Calculated properties

compound & space group & system & functional & remark & theoretical energy gap [eV] & measured \\
\hline
InGa$_{3}$O$_{6}$ & R3 & +3% equibiaxial strain in (0001) & DFT-LDA & - & 1.88 & (In0.25Ga0.75)2O3 (alloy): band gap 4.55 eV (PLD film) \\
Th3Tl5 & Cmcm & +0.5% biaxial strain in the (001) plane & DFT (r2SCAN) & - & 0.00 & - \\
InAl$_{3}$N$_{4}$ & Pm & under biaxial strain of +4.5% in the (001) plane, other dimensions fixed & HSE06@PBE & - & 2.73 & - \\
Ge3Si3N8 & P-6 & -2.25% biaxial strain in the (0001) plane & HSE06@PBE & - & 4.79 & - \\
GaAl$_{3}$O$_{6}$ & R3 & - & GW (G0W0 from PBE) & - & 7.36 & GaAl3O6 (alloy, R-3c): band gap 7.88 eV (film, XPS energy-loss onset) \\
TiSiC$_{2}$ & P3m1 & ε_[0001] = -3%, uniaxial & hybrid DFT (HSE06) & - & 2.08 & - \\
Ga6N5As & R32 & - & optB88-vdW & doubtful: the gap is so narrow that the bands may be crossed or inverted & 0.02 & - \\
ZrSe$_{2}$ & P4$_{2}$/nmc & - & PW91 & - & 0.40 & ZrSe2 (P-3m1): band gap 1.12 eV (single crystal, optical absorption) \\
Sr$_{2}$SnZrO$_{6}$ & Amm2 & at a pressure of 8 GPa & HSE06@PBE & - & 4.61 & - \\
RbFeCl3 & P63/mmc & +2% biaxial strain in the (0001) plane & HSEsol & - & 2.83 & - \\
W$_{2}$AlNi & Pmm2 & at a pressure of 8 GPa & r2SCAN+rVV10 & - & 0.00 & - \\
ScSn$_{3}$Si$_{4}$ & Pm$\bar{3}$m & +1.5% equibiaxial strain in (001) & DFT (PBE) & - & 0.00 & - \\
HfMoO5 & Pmn21 & at 6 GPa & HSE06@PBE & - & 2.33 & - \\
PbSc$_{2}$B$_{2}$O$_{7}$ & R32 & - & mBJ & - & 5.63 & - \\
HfTiO4 & Pmmn & on the lattice of HfZrO4 & hybrid DFT (HSE06) & - & 3.37 & HfTiO4 (orthorhombic, Pbcn): optical gap 3.42 eV (film, annealed, indirect allowed transition, XPS Hf:Ti 0.38:0.62, optical absorption) \\
Mn$_{2}$PBr & P3m1 & same cell size and shape as Mn$_{2}$PI & DFT (r2SCAN) & doubtful: so small a gap may close between the k-points & 0.02 & - \\